First-principles data

CaAt₂ (P3̄m1, No. 164) | DFT-LDA | mean atomic volume 40.6 Å³/atom
SnPd₂Li (Fm3̄m, No. 225) | GGA-PBEsol | mean atomic volume 15.3 Å³/atom [observed: volume = 15.36 Å³/atom (diffraction)]
Ga₂SrP₂ (P6₃/mmc, No. 194) | GGA-PBEsol | mean atomic volume 21.9 Å³/atom
Sc3AgAl2 (P4/mmm) | DFT-LDA | mean atomic volume 18.4 Å³/atom
AlGa₂YN₄ (Pmm2, No. 25) | r2SCAN+D3(BJ) | mean atomic volume 12.4 Å³/atom
VLuO₄ (P2/c, No. 13) | DFT-LDA | mean atomic volume 10.5 Å³/atom [observed: VLuO4 (I41/amd): volume = 12.80 Å³/atom (298 K, diffraction)]
rutile-type ZrO₂ (P4₂/mnm, No. 136) | GGA-PBEsol | mean atomic volume 12.7 Å³/atom [observed: ZrO2 (P21/c): volume = 11.74 Å³/atom (diffraction)]
LaSF (P6̄m2, No. 187) | PET-MAD-S 1.6 (machine-learned potential) | mean atomic volume 19.8 Å³/atom [observed: LaSF (P4/nmm): volume = 18.96 Å³/atom (diffraction)]
HgYCsF₆ (P312, No. 149) | GGA-PBEsol | mean atomic volume 22.1 Å³/atom
Ba₃OS₂ (P3̄m1, No. 164), +0.8% [11̄00] uniaxial strain | mBEEF | mean atomic volume 29.1 Å³/atom
Ta2CSi (Pmc21) | PET-MAD-S 1.6 (machine-learned potential) | mean atomic volume 14.3 Å³/atom
V₃HfC₂N₂ (P3m1, No. 156) | r2SCAN meta-GGA | mean atomic volume 9.9 Å³/atom
Pt8Ag (I4/mmm) | GGA-PBEsol | mean atomic volume 15.2 Å³/atom
SrCaCuGa (R3m) | SevenNet-l3i5 (machine-learned potential) | mean atomic volume 32.2 Å³/atom
KRb₄H₅ (R3̄m, No. 166) | GGA-PBEsol | mean atomic volume 25.2 Å³/atom
stannite-type CdCu₂GeTe₄, under 1 GPa | GGA-PBEsol | mean atomic volume 27.4 Å³/atom
AuBa₂Sb (R3̄m, No. 166) | HSE06 hybrid DFT | mean atomic volume 35.4 Å³/atom
AlYF₆ (Fm3̄m, No. 225) | DFT-LDA | mean atomic volume 15.1 Å³/atom
In4P3Sb (R3m) | rev-vdW-DF2 | mean atomic volume 28.8 Å³/atom
CrMgTeO₆ (P312, No. 149) | HSEsol | mean atomic volume 10.5 Å³/atom
LaGaSe2 (P21) | MACE-MPA-0 (machine-learned potential) | mean atomic volume 25.5 Å³/atom
SnPbNa₂Cl₆ (R3, No. 146) | r2SCAN+rVV10+SOC | mean atomic volume 27.7 Å³/atom
InTaF₆ (Fm3̄m, No. 225) | r2SCAN meta-GGA | mean atomic volume 25.7 Å³/atom
RhNaCs₂F₆ (Fm3̄m, No. 225), +1.5% (001) biaxial strain | CHGNet 0.3.0 (machine-learned potential) | mean atomic volume 17.8 Å³/atom